monoclinic Ga7BP8 in Pm, constrained to the Ga7BAs8 lattice
functional: GFN1-xTB (tight binding)
remark: without LO-TO splitting
highest-frequency Γ mode without LO–TO splitting: 450 1/cm

AlB2-type yttrium diboride, +2% equibiaxial strain in (0001), other strain components zero
functional: DFT-PBE
remark: without LO-TO splitting
highest-frequency Γ mode without LO–TO splitting: 567 1/cm

InScO3 in C2/m, at 10 GPa
functional: DFT-PBEsol
remark: without LO-TO splitting
highest-frequency Γ mode without LO–TO splitting: 704 1/cm

orthorhombic CsTiOSe in Pmm2
functional: MACE-MPA-0 (machine-learned potential)
remark: without LO-TO splitting
highest-frequency Γ mode without LO–TO splitting: 347 1/cm

tetragonal Zn2SSe in P-4m2, uniaxially strained by -1% along [100]
functional: SevenNet-l3i5 (machine-learned potential)
remark: without LO-TO splitting
highest-frequency Γ mode without LO–TO splitting: 269 1/cm

hexagonal ScPbPBr2 in P-6m2, under 3 GPa
functional: r²SCAN+rVV10
remark: without LO-TO splitting
highest-frequency Γ mode without LO–TO splitting: 433 1/cm

tetragonal lanthanum yttrium aluminum oxide (LaYAl2O6) in I-42m
functional: SevenNet-0 (machine-learned potential)
remark: without LO-TO splitting
highest-frequency Γ mode without LO–TO splitting: 736 1/cm

monoclinic zirconium titanium nitride (Zr2TiN3) in P2_1/m
functional: SevenNet-0 (machine-learned potential)
remark: without LO-TO splitting
highest-frequency Γ mode without LO–TO splitting: 517 1/cm

orthorhombic Ge2BiSb3S8 in C222
functional: PET-MAD-S 1.6 (machine-learned potential)
remark: without LO-TO splitting
highest-frequency Γ mode without LO–TO splitting: 273 1/cm

cubic BaTiO3 in Pm-3m, -2.4% uniaxial strain along [110], other dimensions held
functional: SevenNet-l3i5 (machine-learned potential)
remark: without LO-TO splitting
highest-frequency Γ mode without LO–TO splitting: 484 1/cm
expt.: unstrained BaTiO3 (P4mm): highest zone-centre phonon = 515 cm⁻¹ (single crystal, Raman)

cubic GaAs (gallium arsenide) in F-43m, constrained to the GaP lattice
functional: DFT-PBE
remark: without LO-TO splitting
highest-frequency Γ mode without LO–TO splitting: 294 1/cm
expt.: unstrained GaAs (F-43m): highest zone-centre phonon = 269 cm⁻¹ (far-infrared ellipsometry)

cubic CTiO4 in F-43m
functional: DFT-PBEsol
remark: without LO-TO splitting
highest-frequency Γ mode without LO–TO splitting: 1157 1/cm

Sr2TiHfO6 in Amm2
functional: MACE-MPA-0 (machine-learned potential)
remark: without LO-TO splitting
highest-frequency Γ mode without LO–TO splitting: 778 1/cm

rhombohedral GeSi3 in R3m
functional: DFT-PBEsol
remark: without LO-TO splitting
highest-frequency Γ mode without LO–TO splitting: 489 1/cm
expt.: Si0.75Ge0.25 (diamond-type random alloy, Fd-3m): highest zone-centre phonon = 502 cm⁻¹ (film, 300 K, Raman scattering)

wurtzite indium nitride
functional: DFT-PBEsol
remark: without LO-TO splitting
highest-frequency Γ mode without LO–TO splitting: 566 1/cm
expt.: InN (F-43m): highest zone-centre phonon = 457 cm⁻¹ (film, Raman scattering)

hexagonal-diamond germanium
functional: GFN1-xTB (tight binding)
remark: without LO-TO splitting
highest-frequency Γ mode without LO–TO splitting: 232 1/cm
expt.: highest zone-centre phonon = 299 cm⁻¹ (4-layer polytype, powder, Raman)

trigonal GaAlAsSb in P3m1, uniaxially strained by -0.8% along [0001]
functional: DFT-PBE
remark: without LO-TO splitting
highest-frequency Γ mode without LO–TO splitting: 312 1/cm

β-NiZn in Pm-3m
functional: DFT (LDA)
remark: without LO-TO splitting
highest-frequency Γ mode without LO–TO splitting: 261 1/cm

InAlSb2 in R3m
functional: DFT-PBEsol
remark: without LO-TO splitting
highest-frequency Γ mode without LO–TO splitting: 307 1/cm

cubic CeMg intermetallic in Pm-3m, uniaxially strained by +2.4% along [001]
functional: PET-OMat-S (machine-learned potential)
remark: without LO-TO splitting
highest-frequency Γ mode without LO–TO splitting: 216 1/cm

WMoS2Se2, 2D form, uniaxial Δa/a_0 = +0.8%, with a the shortest lattice vector
functional: GFN1-xTB (tight binding)
remark: without LO-TO splitting
highest-frequency Γ mode without LO–TO splitting: 395 1/cm

PbSrHfSnO6 in Pmmm, at 12 GPa
functional: MACE-MPA-0 (machine-learned potential)
remark: without LO-TO splitting
highest-frequency Γ mode without LO–TO splitting: 861 1/cm

GaSbSeTe2, 2D form
functional: DFT-PBEsol
remark: without LO-TO splitting
highest-frequency Γ mode without LO–TO splitting: 197 1/cm

hexagonal Li3As (lithium arsenide) in P6/mmm
functional: DFT (LDA)
remark: without LO-TO splitting
highest-frequency Γ mode without LO–TO splitting: 513 1/cm